DFT results

PET-OMat-S (machine-learned potential) run on ordered Sc0.8In0.2N in R-3m, #166, neutral In antisite on the Sc site (In_Sc) (site 2 of 2), relative to the pure elements, supercell of 30 atoms finished: defect formation enthalpy ΔH_f = 4.6 eV
MACE-MPA-0 (machine-learned potential) run on ordered In0.5GaAl0.5O3 in R3, #146, neutral Al antisite on the Ga site (Al_Ga) (site 2 of 2), relative to the pure elements, supercell of 40 atoms finished: defect formation enthalpy ΔH_f = -2.8 eV
DFT-PBE run on AlN in F-43m, In substituting for Al, 1 in 27 finished: substitution energy = 3.5 eV
HSE06@PBE run on Bi2OS2 in P4/nmm, #129, nanosheet, 1 layer thick finished: theoretical minimum direct band gap = 1.225 eV; vs expt.: Bi2OS2 (P4/nmm): optical gap = 0.99 eV (from a Tauc plot that assumes a direct transition, at an unstated temperature, by diffuse reflectance, on a powder)
AM05+U run on chalcopyrite copper aluminium disulphide, Ga substitutional on Al (Ga_Al), site fraction 1/8 finished: theoretical widest DOS gap near the Fermi level E_F = 2.166 eV, theoretical energy of the lowest unoccupied state relative to the highest occupied state = 2.166 eV; vs expt.: undoped CuAlS2 (chalcopyrite, I-42d): band gap = 3.49 eV
rev-vdW-DF2 run on perovskite barium hafnium sulfide (remark: doubtful) finished: harmonic average of the effective mass of holes over crystal directions = 3.194 m₀
DFT (LDA) run on (11-20) TiWCN surface in P3m1, #156, 4.3 Å thick finished: work function φ = 4.3 eV
DFT-PBEsol run on NiAgCu2 in P21/m, #11 finished: mean density of states in a window of roughly ±0.4 eV centred on E_F = 0.592 states/eV per atom
DFT (LDA) run on Ga2BAs3 in Cm, #8, neutral missing As atom (v_As) (next to 2 B and 2 Ga), 30-atom simulation cell finished: theoretical energy of the lowest unoccupied state relative to the highest occupied state = 0.000 eV
DFT-PBE run on SnO2, (001) film, about 8 Å thick, with V for the outermost Sn finished: magnetic moment = 0.1 μB/atom
MACE-MPA-0+D3(BJ) (machine-learned potential) run on ordered Sc2Se1.5Te1.5 in P2/m, #10, nanosheet, 2-layer slab finished: cleavage energy = 0.4 J m⁻²
DFT (r2SCAN) run on MoCrTe4 in P-6m2, #187, neutral missing Te atom (v_Te) (next to 3 Cr), 24-atom simulation cell finished: mean density of states in a window of roughly ±0.4 eV centred on E_F = 0.238 states/eV per atom, spin polarisation in the vicinity of the Fermi level = 20.20 %, total spin magnetic moment of the cell = 10.04 μ_B, largest local spin magnetic moment μ_spin = 3.117 μ_B